Simulation summary

Compound  Space group  Case  Functional  Remark  Result  experiment
cubic gallium arsenide  -  -  GW (G₀W₀@PBE)  -  calculated band gap Eg 1.0 eV  band gap 1.4 eV (300 K)
ScBN2  P3m1  -  DFT (PBE)  doubtful  average electron effective mass 0.94 m₀  -
Nb₂CN  No. 166  -  DFT (PBEsol)  -  cell length a 3.126 angstrom; c-axis length 15.35 angstrom; density ρ 8.126 g/cm^3; ⟨dNN⟩ 2.188 angstrom; shortest bond length from C to its first coordination sphere 2.162 angstrom; maximum first-shell C–neighbour separation r_max 2.162 angstrom  -
GeSiO4  Cmmm  +1.6% biaxial strain in the (001) plane  DFT (PBE)  -  cell length a 6.224 angstrom; unit cell dimension b 6.301 angstrom; c-axis length 2.777 angstrom; density ρ 5.023 g/cm^3; ⟨dNN⟩ 1.834 angstrom; shortest bond length from Ge to its first coordination sphere 1.870 angstrom  -
spinel cobalt orthotitanate  No. 227  -  DFT (PBEsol)  doubtful  density of states N(E) averaged over approximately EF ± 0.4 eV 0.671 states/eV per atom; largest atomic spin magnetic moment 2.455 μB  Co2TiO4 (alloy, Fd-3m): ordered moment 2.11 μB (for Co, 1.6 K, neutron powder diffraction)
AlIn₅P₆  No. 8  -  HSE06@PBE  -  calculated minimum direct band gap 1.491 eV  -
NaNbO₃ (sodium niobate)  No. 38  -  DFT (PBE)  -  V/N 13 A^3/atom  NaNbO3 (Pbcm): volume 11.88 Å³/atom (diffraction)
NiCu₂Al  No. 166  +2.25% uniaxial strain along [0001], other dimensions held  DFT (PBEsol)  -  density of states N(E) averaged over approximately EF ± 0.2 eV 0.619 states/eV per atom; average Fermi velocity 4.402 10⁵ m/s; energy relative to the unstrained structure 4.908 meV atom⁻¹; axial stress under uniaxial loading (tensile positive) 5.913 GPa  -